Simulation summary

Task: estimate the DFT (PBE) result for BaCd$_2$P$_2$ [P$\bar{3}$m1] (in the BaCd$_2$As$_2$ lattice).
Answer: isotropic shear modulus μ (Hill approximation) 26.37 GPa, polycrystalline Young's modulus (Hill) 63.01 GPa, elastic stiffness constant C$_{11}$ 71.58 GPa, elastic stiffness constant C$_{12}$ 12.99 GPa and elastic stiffness constant C$_{13}$ 17.51 GPa

Q: What does DFT (LDA) give for NiSi$_3$P$_4$ [I$\bar{4}$2m] (+3% [110] uniaxial strain)?
A: The unit cell dimension a is 5.214 Å, the unit cell dimension c is 10.17 Å, the density ρ is 3.208 g/cc, the mean nearest-neighbor separation is 2.185 Å, the minimum distance from Ni to its nearest neighbors is 2.136 Å and the distance from Ni to its farthest first-shell neighbor is 2.142 Å.
Experimentally, unstrained NiSi3P4 (tetragonal famatinite type, I-42m) has a = 5.155, c = 10.345 Å (300 K, powder XRD).

Task: estimate the PBE0@PBE result for Hf$_2$ZrS$_6$ [R$\bar{3}$] ((0001) in-plane biaxial strain of +2.25%).
Answer: calculated E$_g$ (direct) 3.294 eV

Q: What does DFT (PBEsol) give for Ba$_3$GeTe$_4$ [Pm$\bar{3}$m]?
A: The E$_{form}$ is -1.17 eV per atom.

Q: What does rigid-ion Morse (force field) give for cubic SrSnO$_3$?
A: The isotropic shear modulus μ (Hill approximation) is 92.96 GPa, the polycrystalline Young's modulus (Hill) is 232.4 GPa, the elastic stiffness constant C$_{11}$ is 288.3 GPa, the elastic stiffness constant C$_{12}$ is 88.62 GPa, the elastic stiffness constant C$_{44}$ is 88.62 GPa and the isotropic Poisson ratio (VRH) is 0.250.

Q: What does PET-OMat-S (machine-learned potential) give for marcasite FeS$_2$ (+0.8% [001] uniaxial strain)?
A: The strain energy is 0.653 meV per atom and the uniaxial stress (+ tensile, − compressive) is 2.057 GPa.

Task: estimate the DFT (r2SCAN) result for K$_2$NiTe$_2$O$_6$ [R$\bar{3}$m].
Answer: net magnetic moment μ 0.00 μ_B/atom

Q: What does hybrid DFT (HSE06) give for CePbAl2O6 [R32] (-1.2% biaxial strain in the (0001) plane)?
A: The calculated E$_g$ (direct) is 1.247 eV.

Q: What does PBE+D3(BJ) give for Zr$_2$S$_3$Se [P3m1]?
A: The E$_{form}$ is -1.57 eV per atom.

Q: What does mBJ give for In$_3$ScO$_6$ [R3]?
A: The conduction-band effective mass is 0.37 m_0.

Task: estimate the DFT (PBE) result for Mo$_2$ZrN$_3$ [P$\bar{3}$m1] ((0001) in-plane biaxial strain of -2%).
Answer: strain perpendicular to the (0001) plane 1.424 %

Task: estimate the PBE+D3(BJ) result for HfPtSe$_4$ [C2/m] (+3.6% equibiaxial strain in (100), other strain components zero).
Answer: strain energy 20.84 meV per atom and mean in-plane stress σ$_∥$ (positive = tensile) 4.011 GPa

Q: What does DFT (r2SCAN) give for CdGaAlSe$_4$ [I$\bar{4}$] (in the ZnGaAlSe$_4$ lattice)?
A: The mean nearest-neighbor separation is 2.412 Å and the ⟨d$_{NN}$⟩ (Cd site, 4-fold coordination) is 2.603 Å.

Task: estimate the PET-OMAD-S (machine-learned potential) result for CdTe [P6$_3$/mmc].
Answer: isotropic shear modulus μ (Hill approximation) 7.02 GPa, polycrystalline Young's modulus (Hill) 20.17 GPa, elastic stiffness constant C$_{11}$ 66.34 GPa, elastic stiffness constant C$_{12}$ 44.45 GPa, elastic stiffness constant C$_{13}$ 44.40 GPa and elastic stiffness constant C$_{33}$ 74.19 GPa
In experiments on CdTe (F-43m), the shear modulus is 14.2 GPa. In experiments on CdTe (cubic, F-43m), the Young's modulus is 36.52 GPa.

Task: estimate the PET-OMat-S (machine-learned potential) result for AlSb [Cmcm] (remark: without LO-TO splitting).
Answer: highest Γ-point phonon frequency 236 1/cm
Experiment gives AlSb (F-43m) a highest zone-centre phonon of 319 cm⁻¹ (infrared reststrahlen reflectivity).

Q: What does r²SCAN+rVV10 give for Ge$_2$SSe [R$\bar{3}$m]?
A: The isotropic shear modulus μ (Hill approximation) is 52.10 GPa, the polycrystalline Young's modulus (Hill) is 124.5 GPa, the elastic stiffness constant C$_{11}$ is 133.0 GPa, the elastic stiffness constant C$_{12}$ is 27.38 GPa, the elastic stiffness constant C$_{13}$ is 43.87 GPa and the elastic stiffness constant C$_{33}$ is 114.9 GPa.